Simulation summary

Formula	Space group	Case	experiment	Theory	Remark	Result
CuGa3As2Te2	P-4m2	interstitial N	-	a hydrogen-like model (on r2SCAN+rVV10's band mass)	a hydrogen-like estimate	acceptor level position above Ev 0.04 eV; depth of the deepest CTL from the closest band edge 0.04 eV
HfLi4S4	#121	-	-	DFT (r2SCAN)	-	formation enthalpy -1.53 eV/atom
Sr2HfO4	P42/ncm	-	-	hybrid DFT (HSE06)	-	magnetization M 0.00 μ_B/atom
AlO4V2	#227	-	volume 9.82 Å³/atom (diffraction)	DFT (r2SCAN)	-	V/N 10.0 Å³/atom
CoO32S8Te7	#1	-	-	DFT (r2SCAN)	-	formation enthalpy -1.04 eV/atom
Bi2MgO6Sn	#146	-	-	DFT (r2SCAN)	-	formation enthalpy -1.78 eV/atom
AlHf2Mn8Nb	#156	(0001) face	-	DFT (r2SCAN)	-	E_ads(H) from r2SCAN -0.90 eV; E_ads(S) from r2SCAN -2.87 eV; hydrogen adsorption energy minus sulfur adsorption energy with the r2SCAN meta-GGA functional 1.98 eV
chalcopyrite magnesium silicon arsenide	-	-	-	r2SCAN, Reuss's bound at 300 K	-	Reuss bulk modulus KR at 300 K (r2SCAN) 63.7 GPa